Simulation summary

defect chalcopyrite CdAl2S4 (I-4) was studied in HSE06 hybrid DFT, where its volume per atom equals 22.9 Å³ per atom. In the lab, it shows a volume of 22.82 Å³/atom (diffraction). cubic ZnNi6MgN2 (Fm-3m) (temperature: 300) was studied in PET-OMAD, anharmonic (SCPH), static frequency at 300 K, on a structure that the potential relaxed and DFT didn't, where its static frequency of the lowest Γ-point optical phonon at 300 K from SCPH with a machine-learned potential equals 102 cm^-1.